Simulation summary

Formula & Space group & Case & Theory & Remark & Work function Φ [eV] & experiment \\
\hline
Au4Cu & R-3m & (10-11) surface, 7.6 Å film & PBE & - & 5.0 & - \\
TiS2 & P-3m1 & sheet, 4 layers & LDA & - & 6.1 & - \\
RuIr3O8 & Cmmm & (010) surface, 9.5 Å film & PBEsol & - & 5.8 & - \\
L12 TiPt3 & Pm-3m & (111) surface, 9.0 Å film & PBEsol & - & 5.4 & work function 5.02 eV (single crystal, (111) face, ultraviolet photoelectron spectroscopy) \\
TaW$_{2}$MoN$_{4}$ & P3m1 & (11-20) facet, thickness t = 5.7 Å & PBE & - & 4.3 & - \\
FeAlF$_{5}$ & Immm & (100) facet, thickness t = 5.4 Å & PBEsol & - & 4.5 & - \\
BaNbMnAs$_{2}$ & I-4m2 & (100) facet, thickness t = 4.0 Å & PBEsol & - & 4.0 & - \\
In & I-43d & (001) surface, 3.9 Å film & LDA & - & 4.5 & In (phase not stated): work function 4.12 eV (polycrystal or average over low-index faces) \\
Al2SeS & - & I substituting for Se in a sheet, 1 in 9 & TPSS & doubtful & 4.2 & - \\
Pt2Ga3 & P-3m1 & (0001) surface, 21.0 Å film & PBEsol & - & 4.5 & - \\
NbNiSi & F-43m & (110) facet, thickness t = 10.0 Å & PBE & - & 4.5 & - \\
Na6SiTe & P-6m2 & (11-20) surface, 5.3 Å film & LDA & doubtful & 2.5 & - \\
Al (aluminum) & - & (110)-oriented film, ~10 Å thick, outermost Al replaced by Cu & LDA & - & 4.6 & - \\
RhCo & R-3m & (10-10) facet, thickness t = 4.6 Å & r²SCAN & - & 4.7 & - \\
ordered Sc$_{0.5}$In$_{0.5}$N & C2/m & (010) facet, thickness t = 8.2 Å & PBE & - & 4.2 & - \\
Co$_{2}$ZrSi$_{2}$ & I4/mmm & (100) facet, thickness t = 3.7 Å & r²SCAN & - & 4.6 & - \\
HfZrCN & P3m1 & (11-20) facet, thickness t = 6.4 Å & PBEsol & - & 3.5 & - \\
HfZr$_{2}$TaS$_{8}$ & - & isolated sheet & PBE & - & 5.3 & - \\
WTa$_{2}$ & Fmmm & (010) facet, thickness t = 4.6 Å & PBEsol & - & 4.7 & - \\
Ni & Fm-3m & (001) surface, 12.1 Å film & PBE & - & 4.9 & work function 5.22 eV ((001) face) \\
Cu & Fm-3m & (001) surface, 9.1 Å film & PBEsol & - & 4.6 & work function 4.59 eV (fcc, single crystal, (001) face) \\
Co$_{2}$Ni & P-3m1 & (0001) facet, thickness t = 6.0 Å & PBEsol & - & 5.3 & - \\
B20 nickel monosilicide & - & (001) facet, thickness t = 8.9 Å & PBE & - & 4.8 & NiSi (Pnma): work function 4.82 eV \\
Sn (tin) & P6$_{3}$/mmc & (0001) facet, H-passivated thin film, t = 23.0 Å & PBE & - & 4.6 & - \\
CaMg2 & - & (10-10) film, about 11 Å thick & PBE & - & 3.1 & - \\
half-Heusler TaFeSb & F-43m & (110) surface, 10.5 Å film & SCAN & doubtful & 4.2 & - \\
A7 antimony & - & (0001) facet, thickness t = 14.7 Å & PBEsol & - & 4.3 & Sb (R-3m): work function 4.55 eV (polycrystal, preferred literature value) \\
RuIr & R-3m & (11-20) facet, thickness t = 9.4 Å & PBEsol & - & 4.9 & - \\
pyrite-type palladium diantimonide & - & (001) facet, thickness t = 6.5 Å & rev-vdW-DF2 & doubtful & 4.7 & - \\
Ni$_{2}$HgSi & P4/mmm & (110) facet, thickness t = 16.1 Å & PBE & - & 4.6 & - \\
2H graphite (carbon) & - & isolated sheet, 5L & LDA & doubtful & 4.5 & C (bilayer graphene, P63/mmc): work function 4.69 eV (few layers, 2 layers, 300 K, scanning Kelvin probe microscopy) \\
CuP2 & P21/c & (001) surface, 7.0 Å film & PBE & - & 5.2 & - \\